Calculated properties

* Ba2PbTiO6 (space group Pmm2, no. 25): r2SCAN meta-GGA distance from Pb to its farthest first-shell neighbor 2.199 Å
* InAuO (space group Cmme, no. 67), at 6 GPa: r2SCAN meta-GGA density of states within about 0.2 eV of the Fermi energy 0.106 states/eV per atom
* CuBiAsCl (space group P3m1, no. 156): PBE+D3(BJ) directionally averaged hole effective mass (harmonic mean) 0.807 m0
* rutile-type vanadium(II) fluoride, (001) in-plane biaxial strain of +0.5%: mBJ me* 1.79 m0
* perovskite BaZrS3 (space group Pnma), -4.5% biaxial strain in the (010) plane: GGA-PBE atomic volume 24 Å^3/atom
* SnSi3 (space group P3m1): GFN1-xTB (tight binding) incompressibility 74 GPa
* Ru3Co2Ga5 (space group R-3m, no. 166), (0001) in-plane biaxial strain of +3%: DFT-LDA (remark: doubtful) density of states within about 0.2 eV of the Fermi energy 0.663 states/eV per atom
* Hf2TiC3 (space group P-3m1, no. 164), (0001) in-plane biaxial strain of -0.75%: GGA-PBE atomic volume 12 Å^3/atom
* Ba2OsAlS6 (space group Fm-3m, no. 225): GGA-PBEsol incompressibility 84 GPa
* Al3NPAs (space group P3m1, no. 156), (0001) in-plane biaxial strain of -0.8%: GGA-PBEsol strain component in the direction normal to (0001) 0.588 %
* LiGaF4 (space group R-3m, no. 166): r2SCAN meta-GGA calculated direct band gap 5.354 eV
* MnZnSb2O7 (space group C2), +0.8% uniaxial strain along [010]: SevenNet-0 (machine-learned potential) atomic volume 15 Å^3/atom
* Pb3Zr2SnO9 (space group Pm, no. 6): GGA-PBEsol (remark: doubtful: it relaxed to a cell whose proportions differ from the given one's by over 8%) atomic volume 14 Å^3/atom
* 4H-silicon carbide: RPBE atomic volume 11 Å^3/atom [experimental value: SiC (R3m): volume = 10.33 Å³/atom (diffraction)]
* Co3PdSi4 (space group R3): PET-OMat-S (machine-learned potential) atomic volume 12 Å^3/atom
* Lu2Cr12As7 (space group Pm, no. 6): GGA-PBE atomic volume 15 Å^3/atom